DFT results

Compound; Space group; System; Method; Remark; Result; experiment
tetragonal Y3Cu2Au; P4/mmm, no. 123; -; r²SCAN; -; "cell length a 3.517 Å; lattice constant c 10.46 Å; crystal density 7.579 g/cc; ⟨dNN⟩ 3.026 Å; average distance from Au to its 8 nearest neighbors 3.079 Å"; -
tetragonal Ru2PtCoAl4; P4/mmm, no. 123; -; r²SCAN; -; "cell length a 4.215 Å; lattice constant c 5.879 Å"; -
cubic Cu2O; Pn-3m, no. 224; -; r²SCAN; -; "cell length a 4.246 Å; crystal density 6.208 g/cc; ⟨dNN⟩ 1.839 Å; smallest interatomic separation 1.839 Å"; a = 4.27 Å (cuprite, 299 K), density 6 g/cm³ (293 to 298 K)
monoclinic Ag2HgSiSe2Te2; C2, no. 5; gold on the mercury site, 1 in every 4 substituted; r²SCAN; -; "cell length a 13.57 Å; lattice parameter b 6.058 Å; lattice constant c 6.054 Å; avg. dopant–NN distance (4 neighbors) 2.726 Å; volume change per atom -1.079 %"; -
triclinic Sr3Zn8Ga3; P-1, no. 2; -; r²SCAN; -; "cell length a 4.470 Å; lattice parameter b 8.390 Å; lattice constant c 8.497 Å"; -
tetragonal Zn2PBr; P-4m2, no. 115; -; r²SCAN; -; "cell length a 4.053 Å; lattice constant c 5.655 Å"; -
tetragonal GdAu2Si2; P4/nmm, no. 129; -; GGA-PBEsol; -; "cell length a 4.260 Å; lattice constant c 10.15 Å"; -
rhombohedral CaMnIn4Se8; R3m, no. 160; -; GGA-PBEsol; -; "cell length a 8.130 Å; lattice constant c 19.47 Å"; -
weberite Ca2Sb2O7; -; -; r²SCAN; -; "cell length a 7.314 Å; lattice parameter b 10.23 Å; lattice constant c 7.479 Å"; a = 7.304, b = 10.225, c = 7.461 Å (298 K, powder X-ray diffraction, on the paper's own axes)
Cd6SeTe5; R3; -; r²SCAN; -; "cell length a 7.944 Å; lattice constant c 22.55 Å"; -
hexagonal LaBr3; -; -; GGA-PBEsol; -; "cell length a 7.925 Å; lattice constant c 4.450 Å"; a = 7.971, c = 4.522 Å
orthorhombic Y2Pd4GaSn3; C222, no. 21; platinum on the palladium site (site 2 of 3), 1 in every 12 substituted; r²SCAN; -; "cell length a 6.160 Å; lattice parameter b 6.204 Å; lattice constant c 10.87 Å; avg. dopant–NN distance (4 neighbors) 2.650 Å; volume change per atom 0.034 %"; -
Ge2Si5C5Sn2; R3m; -; r²SCAN; -; "cell length a 3.425 Å; lattice constant c 60.63 Å"; -
rhombohedral SrPd2Ga; R-3m, no. 166; -; r²SCAN; -; "cell length a 5.718 Å; lattice constant c 24.66 Å"; -
orthorhombic CdTiO3; Pmc21, no. 26; vanadium on the titanium site, 1 in every 8 substituted; r²SCAN; -; "cell length a 7.609 Å; lattice parameter b 5.319 Å; lattice constant c 5.427 Å; avg. dopant–NN distance (6 neighbors) 1.953 Å; volume change per atom -0.333 %"; -
CaAg6Ga4; P-6m2; Zn substituting for Ga (10-fold site), 25% Zn; r²SCAN; -; "cell length a 7.357 Å; lattice constant c 4.338 Å; avg. dopant–NN distance (10 neighbors) 2.863 Å; volume change per atom -0.828 %"; -
trigonal ordered CdS0.5Se0.5; P3m1, no. 156; -; r²SCAN; -; "cell length a 4.254 Å; lattice constant c 13.87 Å"; -
monoclinic Cd3SSe2; Cc, no. 9; -; r²SCAN; -; "cell length a 7.411 Å; lattice parameter b 12.84 Å; lattice constant c 7.408 Å; crystal density 5.268 g/cc; ⟨dNN⟩ 2.586 Å; conventional unit-cell parameter β 109.4 degrees"; -
tetragonal CaAuAl; P4/nmm, no. 129; lead on the aluminum site, 1 in every 8 substituted; r²SCAN; -; "cell length a 4.363 Å; lattice constant c 7.143 Å; avg. dopant–NN distance (4 neighbors) 2.818 Å; volume change per atom 2.580 %"; -
Zr2TiC; P-6m2; P substituting for C, 1 in 8; r²SCAN; -; "cell length a 3.220 Å; lattice constant c 15.70 Å; avg. dopant–NN distance (6 neighbors) 2.401 Å; volume change per atom 2.303 %"; -
trigonal BaMnP2Se8; P-3, no. 147; silicon on the phosphorus site, 1 in every 6 substituted; r²SCAN; -; "cell length a 6.235 Å; lattice constant c 8.994 Å; avg. dopant–NN distance (4 neighbors) 2.277 Å; volume change per atom -0.411 %"; -
tetragonal AgCd2GaS4; I-42m, no. 121; mercury on the cadmium site, 1 in every 8 substituted; r²SCAN; -; "cell length a 5.830 Å; lattice constant c 11.05 Å; avg. dopant–NN distance (4 neighbors) 2.562 Å; volume change per atom 0.152 %"; -
tetragonal La2Co4Ge3P; P4mm, no. 99; yttrium on the lanthanum site (next to 8 Co, 6 Ge, 4 La and 4 P), 1 in every 6 substituted; GGA-PBEsol; -; "cell length a 3.963 Å; lattice constant c 10.12 Å; avg. dopant–NN distance (22 neighbors) 3.314 Å; volume change per atom -1.501 %"; -
tetragonal TaAs; I41md, no. 109; bismuth on the arsenic site, 1 in every 18 substituted; r²SCAN; -; "cell length a 3.458 Å; lattice constant c 11.81 Å; avg. dopant–NN distance (6 neighbors) 2.753 Å; volume change per atom 1.724 %"; -
YPdAs2; C2/m; Au substituting for Pd, 1 in 8; r²SCAN; doubtful: the cells may differ in a second way, such as a distortion that only some of them made, so their differences needn't come from the stated change; "cell length a 5.746 Å; lattice parameter b 5.749 Å; lattice constant c 10.05 Å; avg. dopant–NN distance (8 neighbors) 2.779 Å; volume change per atom 0.834 %"; -
zircon-type YVO4; -; -; HSE; -; "cell length a 7.120 Å; lattice constant c 6.269 Å"; a = 7.12, c = 6.29 Å (zircon)
tetragonal Mg2HfIn; P4/mmm, no. 123; cadmium on the indium site, 1 in every 8 substituted; r²SCAN; -; "cell length a 4.321 Å; lattice constant c 4.500 Å; avg. dopant–NN distance (12 neighbors) 3.085 Å; volume change per atom -0.128 %"; -
monoclinic Rb2NbF2Br4; C2/m, no. 12; -; r²SCAN; -; "cell length a 9.548 Å; lattice parameter b 10.58 Å; lattice constant c 7.017 Å; crystal density 3.829 g/cc; ⟨dNN⟩ 2.493 Å; conventional unit-cell parameter β 130.5 degrees"; -
monoclinic Eu2ZnCu3Ga4; Cm, no. 8; -; GGA-PBEsol; doubtful: the k-mesh, or the interpolation on it, may be too coarse; "cell length a 8.394 Å; lattice parameter b 8.391 Å; lattice constant c 10.86 Å; conventional unit-cell parameter β 112.6 degrees"; -
monoclinic YZr11Ti12Ir12; Cm, no. 8; -; r²SCAN; -; "cell length a 8.993 Å; lattice parameter b 16.18 Å; lattice constant c 8.992 Å"; -
U2CrN3; Immm; -; GGA-PBEsol; -; "cell length a 3.242 Å; lattice parameter b 3.678 Å; lattice constant c 12.14 Å; crystal density 13.08 g/cc; ⟨dNN⟩ 2.049 Å; smallest interatomic separation 1.839 Å"; a = 3.308 Å (X-ray powder diffraction, on the paper's own axes)
C-type Lu2Si2O7; -; -; r²SCAN; -; "cell length a 6.758 Å; lattice parameter b 8.831 Å; lattice constant c 4.727 Å"; a = 6.762, b = 8.835, c = 4.711 Å (293 K, X-ray diffraction, on the paper's own axes)